{"formula": "Mg2Zn3S3Te2", "sg": "R3m, no. 160", "case": "uniaxial strain ∥ [1-100]: +2%, transverse dimensions constant", "xc": "AM05", "computed energy gap [eV]": 0.7}
{"formula": "YZnAsO", "sg": "P4/nmm, no. 129", "xc": "DD-PBE0", "computed energy gap [eV]": 1.8, "experiment": "band gap = 1.9 eV (optical)"}
{"formula": "Cd3Hg2Se5", "sg": "I-4m2, no. 119", "case": "+2% strain applied along the [100] axis", "xc": "r²SCAN+SOC", "computed energy gap [eV]": 0.2}
{"formula": "Ni2PtAg3Bi6", "sg": "R-3", "case": "+1% biaxial strain in the (0001) plane", "xc": "AM05", "computed energy gap [eV]": 0.0}